First-principles data

PtSn4-type IrSn4
functional: DFT (r2SCAN)
remark: doubtful
electronic DOS in a window of about ±0.2 eV centered on the Fermi energy: 0.375 states/eV per atom

AgAs2 (silver arsenide) in I4/mmm, #139
functional: DFT (PBEsol)
electronic DOS in a window of about ±0.2 eV centered on the Fermi energy: 0.321 states/eV per atom
average vF: 10.14 10⁵ m/s

Cu3Au-type HfRh3, pressure: 8 GPa
functional: SCAN
electronic DOS in a window of about ±0.2 eV centered on the Fermi energy: 0.730 states/eV per atom
average vF: 4.934 10⁵ m/s

CsMn2P2 (cesium manganese phosphide) in I4/mmm, #139, +1.6% isotropic strain within the (001) plane
functional: DFT (r2SCAN)
electronic DOS in a window of about ±0.2 eV centered on the Fermi energy: 0.584 states/eV per atom
spin polarization around the Fermi energy: -34.28 %
largest single-site spin moment (m_max): 2.175 μB
measured: CsMn2P2 (I4/mmm): ordered moment 2.94 μB (for Mn, at 3.5 K, by neutron diffraction, on a powder)